Calculated properties

tetragonal gadolinium chromium oxide Gd2CrO6 [I-42m, tetragonal] was studied in DFT (PBEsol), where its max. atomic spin moment ms equals 6.780 μ_B.
monoclinic lanthanum vanadium oxide LaV2O6 [C2/m, monoclinic] was studied in DFT (r2SCAN), where its max. atomic spin moment ms equals 0.549 μ_B.
Mg4ZrTiFe2Rh8 [I4/mmm] was studied in DFT (r2SCAN), where its max. atomic spin moment ms equals 3.424 μ_B.
Within DFT (PBEsol), rhombohedral strontium manganese oxide SrMnO3 [R-3c, rhombohedral] (antiferromagnetic order between adjacent (0001) planes) is found to have a max. atomic spin moment ms of 2.294 μ_B and an E − EFM (FM-initialized reference) of -160.0 meV per Mn atom. In the lab, SrMnO3 (Pm-3m) shows an ordered moment of 2.6 μB (for Mn, 77 K, neutron diffraction).